Computed values

* Ag1 Cu2 Pt1 (Cmmm): r²SCAN cell parameter a 5.666 Å, cell length b 6.872 Å, unit-cell edge length c 2.833 Å, mass density 12.95 g/cm3, mean nearest-neighbor separation 2.639 Å
* Ga2SSeTe (Cm): r²SCAN cell parameter a 12.82 Å, cell length b 3.934 Å, unit-cell edge length c 5.785 Å, mass density 4.708 g/cm3, mean nearest-neighbor separation 2.384 Å, angle between the a and c axes of the conventional cell 113.9 degrees
* ordered Ge₁.₅Si₁.₅C (Pmm2): r²SCAN cell parameter a 3.522 Å, cell length b 3.561 Å, unit-cell edge length c 10.10 Å, mass density 4.274 g/cm3, mean nearest-neighbor separation 2.136 Å, shortest Si–neighbor distance in the first coordination shell 2.021 Å
* ordered Cd₀.₈Hg₀.₂Te (R3m), under 8 GPa: HSE06 cell parameter a 4.427 Å, unit-cell edge length c 54.11 Å, mass density 6.988 g/cm3, mean nearest-neighbor separation 2.708 Å, average distance from the Te site to its 4 nearest neighbors 2.709 Å
* ordered In₀.₇₅Ga₀.₂₅P₀.₇₅As₀.₂₅ (Pm), under 2 GPa: HSE06 cell parameter a 5.800 Å, cell length b 4.082 Å, unit-cell edge length c 8.199 Å, mass density 4.978 g/cm3, mean nearest-neighbor separation 2.456 Å, shortest As–neighbor distance in the first coordination shell 2.442 Å
* Ba2 Er1 O6 Sb1 (Fm3̄m): PBEsol cell parameter a 8.379 Å, mass density 7.447 g/cm3, mean nearest-neighbor separation 2.209 Å [expt.: a = 8.39 Å (cubic double perovskite)]
* Al1 Ga1 O3 (R3m), under 1 GPa: rev-vdW-DF2 cell parameter a 3.103 Å, unit-cell edge length c 17.83 Å, mass density 4.848 g/cm3, mean nearest-neighbor separation 1.908 Å, shortest Al–neighbor distance in the first coordination shell 1.985 Å, largest Al–ligand distance in the first coordination shell 2.046 Å
* Ge2 N2 O1 (Cmc2₁), ε_[010] = +2%, uniaxial: r²SCAN cell parameter a 9.285 Å, cell length b 5.890 Å, unit-cell edge length c 5.115 Å, mass density 4.494 g/cm3, mean nearest-neighbor separation 1.783 Å, shortest O–neighbor distance in the first coordination shell 1.758 Å [expt.: Ge2 N2 O1 (Cmc21): a = 9.312, b = 5.755, c = 5.105 Å (time-of-flight neutron diffraction, on the paper's own axes)]
* Cd3 S1 Se1 Te1 (Cm): r²SCAN cell parameter a 14.52 Å, cell length b 4.381 Å, unit-cell edge length c 6.161 Å, mass density 5.390 g/cm3, mean nearest-neighbor separation 2.616 Å, angle between the a and c axes of the conventional cell 115.1 degrees
* ordered Mg₀.₂₅Cd₀.₇₅S₀.₅Se₀.₅ (Fmm2): r²SCAN cell parameter a 8.412 Å, cell length b 8.431 Å, unit-cell edge length c 11.89 Å, mass density 4.596 g/cm3, mean nearest-neighbor separation 2.524 Å, average nearest-neighbor distance around Se (CN = 4) 2.621 Å
* ordered MgSe₀.₅Te₀.₅ (P3m1), biaxially strained by -0.5% in the (0001) plane: r²SCAN cell parameter a 4.369 Å, unit-cell edge length c 7.166 Å, mass density 3.577 g/cm3, mean nearest-neighbor separation 2.627 Å, shortest Te–neighbor distance in the first coordination shell 2.739 Å, largest Te–ligand distance in the first coordination shell 2.800 Å
* ordered Sc₀.₂Ga₀.₄Al₀.₄N (R3m), biaxially strained by +1% in the (0001) plane: HSE06 cell parameter a 3.221 Å, unit-cell edge length c 39.19 Å, mass density 4.362 g/cm3, mean nearest-neighbor separation 1.936 Å, shortest N–neighbor distance in the first coordination shell 1.886 Å, largest N–ligand distance in the first coordination shell 2.123 Å
* TiO (P-6m2): r²SCAN cell parameter a 2.804 Å, unit-cell edge length c 2.818 Å, mass density 5.528 g/cm3, mean nearest-neighbor separation 2.146 Å, average nearest-neighbor distance around O (CN = 6) 2.146 Å [expt.: TiO (rock salt, Fm-3m): density 4888 kg/m³, or 4.888 g/cm³]
* 1T-HfS₂: r²SCAN+D3(BJ) cell parameter a 3.620 Å, unit-cell edge length c 5.864 Å, mass density 6.055 g/cm3, mean nearest-neighbor separation 2.534 Å, shortest S–neighbor distance in the first coordination shell 2.534 Å, largest S–ligand distance in the first coordination shell 2.534 Å [expt.: a = 3.635, c = 5.856 Å, density 6.03 g/cm³ (hexagonal, theoretical density)]
* LuC3O6H3 (R3m): r²SCAN cell parameter a 10.24 Å, unit-cell edge length c 3.912 Å, mass density 4.345 g/cm3, mean nearest-neighbor separation 1.264 Å
* As1 B1 Ga2 N2 (Imm2): HSE06 cell parameter a 3.262 Å, cell length b 9.359 Å, unit-cell edge length c 4.761 Å, mass density 5.785 g/cm3, mean nearest-neighbor separation 1.803 Å, average nearest-neighbor distance around As (CN = 2) 2.064 Å